DFT results

We ran PBEsol on ordered BaMgSe0.5S1.5 (space group Pmm2) (remark: without LO-TO splitting) and found that its highest zone-center phonon is 343 cm-1.
When PdAg (space group P-6m2) is calculated with PBEsol, the volume is 15.5 Å³/atom.
In experiments on AgCuIn2Se4 (alloy, I-42d), the band gap is 1.09 eV (film, 300 K, optical transmission). We ran HSE06 on AgCuIn2Se4 (space group I-4) (+1.5% shear strain between [001] and [100]) and found that its calculated band gap is 0.84 eV.
When CrRh4 (space group I4/mmm) is calculated with r2SCAN, the lattice constant a is 2.663 Å, the lattice constant c is 18.72 Å, the density is 11.59 g/cm³ and the mean distance to the nearest neighbour is 2.596 Å.
We ran vdW-DF2 on MnPd5 (space group P-62m) (+6.75% shear strain between [1-100] and [11-20]) (remark: not the ground state) and found that its density of states within about 0.2 eV of the Fermi level is 1.059 states/eV per atom, its spin polarisation near the Fermi level is 12.81 % and its largest spin moment on one atom is 4.051 μB.
We ran PBEsol+DMFT on L10 MnAl (-0.8% biaxial strain in the (110) plane) and found that its largest lasting moment of a d shell in the paramagnet is 2.479 μB and its largest instantaneous moment of a d shell is 2.909 μB.
We ran PBEsol on Ag2SnS2Se (space group Cmc21) (remark: doubtful: the gap is so narrow that the bands may be crossed or inverted) and found that its calculated band gap is 0.02 eV.
We ran r2SCAN on Na2PbI4 (space group Cmmm) and found that its formation energy is -1.31 eV/atom.
When L12 Ni3Ge (space group Pm-3m) is calculated with PBEsol, the density of states within about 0.4 eV of the Fermi level is 0.675 states/eV per atom.
We ran MS2 on ordered Cd0.5Mg0.5S0.25Se0.75 (space group P3m1) and found that its calculated smallest direct gap is 1.694 eV.
When Zr3GeSn2 (space group P3m1) is calculated with HSE06, the formation energy is -0.14 eV/atom.
When ordered Pd2Ge0.5Si0.5 (space group P4/mmm) is calculated with PBEsol, the formation energy is -0.57 eV/atom.
We ran DD-RSH-CAM on BaB2GeO6 (space group R-3) (-1.5% uniaxial strain along [0001]) and found that its calculated band gap is 8.54 eV.
When LaLuScAg3 (space group I4/mmm) is calculated with MACE-MPA-0 (machine-learned potential), the formation energy is -0.30 eV/atom.
We ran evGW0@r2SCAN on CaClI (space group C2/m) (+3% uniaxial strain along [001], other dimensions held) and found that its calculated band gap is 6.88 eV.
In the lab, TaV2 (Fd-3m) shows a volume of 15.29 Å³/atom (diffraction). We ran HSE06 on C15 TaV2 and found that its volume is 14.7 Å³/atom.